r²SCAN gives rhombohedral BiAlO3 a calculated VBM–CBM gap of 3.41 eV.
PBE gives MgFe2P2 (I4/mmm) an E_form of -0.62 eV per atom.
r²SCAN gives Na2BeO2 (Ibam) a D_calc of 2.85 g/cm^3, a formation energy with respect to competing phases of -13 meV per atom and an energy of cohesion of 4.40 eV per atom.
r²SCAN gives LiNiAl2 (Fm-3m) an E_form of -0.48 eV per atom.
r²SCAN+rVV10 gives Y3ThPSe5 (P2_1/m) (remark: the crystal is unstable) a reaction energy ΔE_rxn for decomposition releasing Se(s) of 1.42 eV per Se atom.
r²SCAN predicts that LiHfZrN3 (R-3m) has an E_form of -1.58 eV per atom.
r²SCAN gives LiYSi (P-62m) (no spin) a D_calc of 3.40 g/cm^3, an energy of cohesion of 4.12 eV per atom and a N(E_F) of 0.06 per eV per atom.
r²SCANh predicts that cubic barium bismuthate (Fm-3m) has a calculated VBM–CBM gap of 0.62 eV.
r²SCAN+U+rVV10 predicts that Sr2MnFeO4 (I-42m) has a D_calc of 5.23 g/cm^3 and a formation energy with respect to competing phases of 73 meV per atom.
HSE06 gives TiTc2O6 (P-31m) a calculated VBM–CBM gap of 2.38 eV.
r²SCAN gives TiMnB4 (P6/mmm) an E_form of -0.65 eV per atom.
r²SCAN+rVV10 predicts that CoCl2 (Imma) has a magnetic moment of 1.00 Bohr magnetons per atom.
r²SCAN+rVV10 gives Y6FeBi2 (P-62m) an atomic volume of 28.1 Å³ per atom.
r²SCAN linear response, Monte Carlo predicts that Y2CuO4 (I4/mmm) has a Néel temperature from linear-response theory of 285 K.
r²SCAN gives RbNa2ScF6 (Pc) a magnetic moment of 0.00 Bohr magnetons per atom.
r²SCAN gives K2FeP2 (Ibam) an atomic volume of 26.4 Å³ per atom.
r²SCAN gives Mg2ScAlS5 (P-3m1) a magnetic moment of 0.00 Bohr magnetons per atom.
r²SCAN+rVV10 gives Lu2TeO6 (P42/mnm) a D_calc of 8.18 g/cm^3, a formation energy with respect to competing phases of 49 meV per atom and an energy of cohesion of 5.96 eV per atom.
Experiment gives V3O5 (C2/c) a volume of 10.17 Å³/atom (diffraction). r²SCAN predicts that V3O5 (Cmcm) has an atomic volume of 11.0 Å³ per atom.
r²SCAN predicts that CsScSb2 (P-6m2) has a D_calc of 4.57 g/cm^3 and an energy of cohesion of 3.18 eV per atom.
PBE gives ZrMnGe (P-62m) a max. atomic moment of 2.80 μ_B, a saturation magnetization of 0.58 T, an absolute spin polarisation at the Fermi level of 33 % and a magnetic energy difference ΔE = E_other − E_FM (lowest-energy other order) of 52 meV per magnetic atom.
r²SCAN predicts that Be2NbN3 (P-3m1) has a D_calc of 4.59 g/cm^3, a formation energy with respect to competing phases of 183 meV per atom and an energy of cohesion of 5.70 eV per atom.
In experiments on BaTa2O6 (tetragonal, P4/mbm), the band gap is 3.8 eV. HSE06 gives BaTa2O6 (barium metatantalate) (P4/mmm) a calculated lowest direct bandgap of 4.01 eV.
r²SCAN+U predicts that Co8O(PO4)4Cl3 (P1) has an E_form of -1.84 eV per atom.
r²SCAN, harmonic gives HfMnRh2 (Fm-3m) a frequency of the lowest-lying optic mode at the Brillouin-zone centre (r²SCAN, imaginary taken as negative) of 163 cm⁻¹, a maximum Γ-point phonon frequency ω_max (r²SCAN, no non-analytic term correction) of 210 cm⁻¹, a lowest cell-doubling phonon frequency (r2SCAN, negative if imaginary) of 93 cm⁻¹, a r2SCAN most negative phonon frequency (0 if no imaginary modes) of 0 cm⁻¹, a highest r2SCAN phonon frequency of 234 cm⁻¹ and a phonon DOS centroid (r2SCAN) of 159 cm⁻¹.
r²SCAN predicts that PtSnSe (Pca2_1) has an E_form of -0.64 eV per atom.
r²SCAN gives CsCrBi2Sb (Pm) a magnetic moment of 0.00 Bohr magnetons per atom.
LAK gives BaZn2AlP3 (P4_2/mmc) a magnetic moment of 0.00 Bohr magnetons per atom.
r²SCAN+U gives CuMnF4 (I41md) a calculated VBM–CBM gap of 0.69 eV.
r²SCAN predicts that Na5LiSb2 (Pmmn) has an atomic volume of 27.4 Å³ per atom.
r²SCAN+rVV10 gives Ac5SbSe4 (I4/mmm) a D_calc of 7.98 g/cm^3, a formation energy with respect to competing phases of 22 meV per atom, an energy of cohesion of 5.30 eV per atom and a N(E_F) of 0.47 per eV per atom.
r²SCAN+U fit to orders predicts that Ac2CoMnO6 (C2/m) (transition: Curie) has a Curie-Weiss temperature from energy mapping of 470 K, a magnon bandwidth from energy mapping of 184 meV and a spin-wave stiffness D from energy mapping of 116 meV Å².